DFT-HSE06 predicts that B on Ga's site next to C on Ga's site in wurtzite GaN [P63mc] (remark: shallow levels aren't counted) has a highest stable charge of 2 e and a lowest stable charge of 1 e. DFT-r2SCAN gives the (100) surface of Pr3NS3 [Pnma] (ending in S over Pr) a surface energy of 0.48 J/m². DFT-HSE06 gives a Ga self-interstitial in defect chalcopyrite Ga₂ZnS₄ [I4̄, #82] a transition level above valence band (+3/+1) of 2.07 eV, a transition level below conduction band (+3/+1) of 1.48 eV, a transition level above valence band (+1/0) of 3.22 eV, a transition level below conduction band (+1/0) of 0.32 eV, a transition level above valence band (0/-1) of 3.31 eV and a transition level below conduction band (0/-1) of 0.24 eV. In experiments on BaSbF5 (Pbcm), the volume is 17.44 Å³/atom (diffraction). DFT-r2SCAN predicts that BaSbF5 [Pbcm] has a volume of 17.6 Å³ per atom. DFT-r2SCAN gives a (010) slab of PtRh₄Sr₂B₄ [Fmmm, #69] (terminated by a half layer of Sr₂Pt, with 2 B beneath) an outer atoms move out from slab middle (Sr) of -0.10 Å and an outer atoms move out from slab middle (Pt) of -0.08 Å. DFT-HSE06 gives a (001) slab of IrF₄ [Fdd2, #43] (IrF₂-terminated, with 2 F beneath, from the bulk band edges) an electron affinity of 5.47 eV. r2SCAN+U gives a (001) slab of Al₂FeO₄ [I4₁/amd, #141] (terminated by a half layer of Fe, with 2 O beneath, from the bulk band edges) an electron affinity of 1.52 eV. DD-RSH-CAM gives a Sn substitutional on In in In₂SrSe₄ [Fddd, #70] (32h position, fractional coordinates 0.12, 0.25, 0.49) a transition level above valence band (+1/0) of 2.27 eV, a transition level below conduction band (+1/0) of 0.74 eV, a transition level above valence band (0/-1) of 2.38 eV and a transition level below conduction band (0/-1) of 0.63 eV. DFT-r2SCAN gives a random alloy of Mn₀.₂₅Co₀.₇₅Pt₃ [Pm3̄m, #221] an energy of formation of -0.23 eV per atom. DFT-r2SCAN predicts that a vacancy of O next to interstitial H in HfZrO4 [Pc] (an ordered alloy) has a transition level above valence band (-1/-2) of 4.29 eV and a transition level above valence band (-2/-3) of 4.62 eV. r2SCAN+rVV10 predicts that TiCr₃Te₈ [R3̄m, #166] has a sizes of spin moments (with spin-orbit coupling, Cr) of 2.95 μB, a sizes of spin moments (with spin-orbit coupling, Te) of 0.14 μB and a net spin moment (with spin-orbit coupling) of 7.70 μB per formula unit. PBE0 gives a C–Zr defect pair (C_{O}–Zr_{Si}) in alpha-quartz SiO₂ [P3₂21, #154] (remark: C_O–Zr_Si(-1) has rearranged away from the named sites) a transition level above valence band (0/-1) of 4.45 eV.